Compound	Space group	System	Theory	Result	experiment
CsRbPb2Br6	#31	-	PBEsol	V/N 35.7 Å³/atom	-
In4TeSe2S	Pm	-	r²SCAN+D3(BJ)	computed smallest direct gap 0.883 eV	-
Ba2SeH2	#164	-	r²SCAN+D4	effective mass of electrons 0.66 m_e	-
monoclinic tungstia	#14	-1% uniaxial strain along [100]	PET-OMat-S (machine-learned potential)	V/N 14.1 Å³/atom	unstrained WO3 (P21/c): volume 13.24 Å³/atom (diffraction)
V3MoS5Se3	#156	-	HISS	computed bandgap 0.00 eV	-
wurtzite aluminum monophosphide	#186	-	r²SCAN	a 3.862 Å; c 6.346 Å; mass density 2.348 g/cc; mean nearest-neighbour (NN) spacing 2.367 Å; average distance d_avg from Al to the 4 nearest atoms 2.370 Å	AlP (sphalerite, F-43m): density 2.36 g/cm³ (X-ray density)
B4N3P	#156	-	PBEsol	B0 253 GPa	-
orthorhombic SrCuO2	-	-	r²SCAN+D3(BJ)	V/N 14.0 Å³/atom	-